DFT results

NiV2Te2O10 [P-1] by DFT-r2SCAN → volume 11.9 Å³ per atom [experimental value: volume 11.92 Å³/atom (293 K, diffraction)]
Ba2 S4 Ti1 [Pnma] by DFT-HSE06 → theoretical least direct gap 2.95 eV
zircon terbium orthovanadate, temperature: 300 by DFT-HSE06 → lattice thermal conductivity along c at 300 K by the Boltzmann equation in HSE06 9.26 W/(m K)
Mo6 Na9 O24 Sc1 [R-3] by DFT-HSE06 → theoretical least direct gap 5.74 eV
Hg2 O5 Te1 [Pna2$_{1}$] by DFT-r2SCAN → shear modulus 35 GPa, Young's modulus 93 GPa
C2 Sc2 W1 [C2/c] by DFT-r2SCAN → shear modulus 113 GPa, Young's modulus 275 GPa
O1 Sc6 [P-31m] by DFT-r2SCAN → density 3.24 g/cm³, energy above competing phases 17 meV/atom, cohesive energy 4.76 eV/atom, states at Fermi level 0.78 per eV per atom
Al1 Bi2 In1(102) [I-42d] by DFT-r2SCAN → surface energy 0.40 J/m²
Al1 N1 Zr3 [Cmcm] by DFT-r2SCAN → ratio of the second-greatest to the greatest of the three principal plasma energies 0.58, share of sunlight that a flat surface absorbs 48 %, transmittance of daylight through a film 10 nm thick 26 %, plasmonic quality −ε1/ε2 at 633 nm 0.00, reflectance at 633 nm 50 %, contrast of the reflectance between polarisations at 633 nm 5 points
Ba1 Pt1 [P6$_{3}$/mmc] by r2SCAN+rVV10 → volume 29.9 Å³ per atom [experimental value: volume 30.01 Å³/atom (293 K, diffraction)]
Ge4 Hf3 Sc2 [P2$_{1}$/c] by DFT-r2SCAN → volume 19.2 Å³ per atom
Ba1 Mn6 O12 [C2/m] by r2SCAN+U → energy of formation -2.12 eV per atom
TiP-type HfAs(10-11) by DFT-r2SCAN → surface energy 1.36 J/m²
chalcopyrite magnesium silicon arsenide [I-42d] by DFT-r2SCAN → lattice thermal conductivity in its best direction at 300 K by the Boltzmann equation in r2SCAN 21.35 W/(m K), mean lattice thermal conductivity with one isotope of each element at 300 K by the Boltzmann equation in r2SCAN 21.30 W/(m K), share of the heat-carrying phonons' scattering that is by four-phonon collisions at 300 K by the Boltzmann equation in r2SCAN 10.8 %, free path beyond which half of the heat is carried at 300 K by the Boltzmann equation in r2SCAN 232.0 nm, lattice thermal conductivity along a at 300 K by the Boltzmann equation in r2SCAN 20.92 W/(m K), lattice thermal conductivity along b at 300 K by the Boltzmann equation in r2SCAN 20.92 W/(m K)
Be1 Cd1 Se2(320) [Pna2$_{1}$] by r2SCAN+rVV10 → surface energy 0.51 J/m²
ReNi7 [Fm-3m] by DFT-r2SCAN → net moment 0.48 μB per atom
Al1 B1 Cu2 S4 [I-4] by Boltzmann equation in r2SCAN+rVV10 → share of the lattice thermal conductivity that is tunnelling between modes at 300 K by the Boltzmann equation in r2SCAN 2.00 %, ratio of the best direction's lattice thermal conductivity to the worst's at 300 K by the Boltzmann equation in r2SCAN 1.14, lattice thermal conductivity in its worst direction at 300 K by the Boltzmann equation in r2SCAN 7.35 W/(m K), mean width of the phonons, as a share of their frequency, at 300 K by the Boltzmann equation in r2SCAN 1.80 %, mean lattice thermal conductivity in r2SCAN with dispersion forces at 300 K 7.69 W/(m K)
In3 S1 [R-3m] by r2SCAN+rVV10, for the best-conducting or the mean polarisation → energy of the lowest plasmon for the best-conducting or the mean polarisation 12.94 eV
rock-salt strontium polonide by derived from AMSET without the carriers' screening of phonons (r2SCAN's bands fitted to HSE06's, with spin-orbit coupling), and from the phonons' Boltzmann equation (r2SCAN) → peak figure of merit with electrons at 900 K for the lattice scaled from 300 K 0.571
Cd1 Mg1 Te2 [P-4m2] by DD-RSH-CAM with spin-orbit coupling → theoretical band gap 2.62 eV
NbSi$_{2}$ (niobium disilicide) [Cmcm] by DFT-r2SCAN → theoretical band gap 0.00 eV [experimental value: NbSi2 (P6222): band gap 0 eV (a metal, no gap)]
orthorhombic dicalcium silicide [Pnma] by DFT-r2SCAN → volume 27.5 Å³ per atom
Ta3Te2 [I4/mmm] by vdW-DF3-opt2 → energy of formation -0.23 eV per atom
In2 Mg3 S6 [R3] by MPB, on r2SCAN+rVV10 with the gap of HSE06 → least pitch of two waveguides at 1550 nm 2142 nm